Calculated properties

## hexagonal In₂Bi [No. 194], neutral indium-site vacancy (VIn) (11-fold site), 36-atom cell, In-rich
DFT-PBEsol results
formation energy: 0.53 eV

## monoclinic InGaAlN₃ [No. 4], (100) face, 4.9 Å film
revPBE+D3(BJ) results
remark: doubtful: it includes the strain energy of another functional's geometry
surface formation energy: 2.17 J/m²

## SnGeTeSe, sheet
DFT-PBEsol results
⟨d_NN⟩: 2.672 Å
out-of-plane distance between the outermost atoms: 3.124 Å
length of lattice vector a: 6.053 Å
cell parameter along the b axis: 6.070 Å
mean interatomic distance between selenium and its 3 nearest neighbouring atoms: 2.695 Å
mean interatomic distance between tellurium and its 3 nearest neighbouring atoms: 2.934 Å

## tetragonal PtNiGe [No. 119], (100) face, 9.7 Å film
DFT-PBEsol results
computed bandgap: 0.00 eV

## Mg3Zn2O5 [Immm], (001) surface, 22.5 Å film
PBE+D3(BJ) results
remark: doubtful: it includes the strain energy of another functional's geometry
surface formation energy: 2.53 J/m²

## vaesite (NiS₂), (001) face, 11.0 Å film
DFT-PBE results
vacuum work function: 5.00 eV

## cubic Ti₃CrN₄ [No. 221]
MACE-MPA-0 (machine-learned potential) results
polycrystalline shear modulus in the Voigt-Reuss-Hill approximation: 124.8 GPa
isotropic Young's modulus in the Voigt–Reuss–Hill (VRH) scheme: 316.2 GPa
C11: 448.9 GPa
C12: 114.9 GPa
C44: 102.5 GPa
Voigt-Reuss-Hill Poisson ratio ν_VRH: 0.267

## zinc-blende ZnSe [F-43m]
DFT (LDA) results
volume: 21.4 Å³ per atom
experiment: volume 22.55 Å³/atom (diffraction)

## 1T-TiSe₂
r2SCAN+D3(BJ) results
average DOS within approximately ±0.4 eV of the Fermi level: 0.232 states/eV per atom

## 3C-SiC [No. 216]
revPBE results
remark: doubtful: it includes the strain energy of another functional's geometry
formation enthalpy: -0.23 eV/atom
experiment: formation enthalpy -65.3 kJ/mol (β, cubic, 298 K)

## trigonal ordered In₀.₅Ga₀.₅N [No. 156], (112̄0) face, 10.1 Å film
DFT-PBEsol results
EA: 4.70 eV

## orthorhombic ordered SnS₁.₅Se₀.₅ [No. 26], freestanding sheet, 1 layer
PBE+D3(BJ) results
remark: doubtful
VBM depth below vacuum: 6.21 eV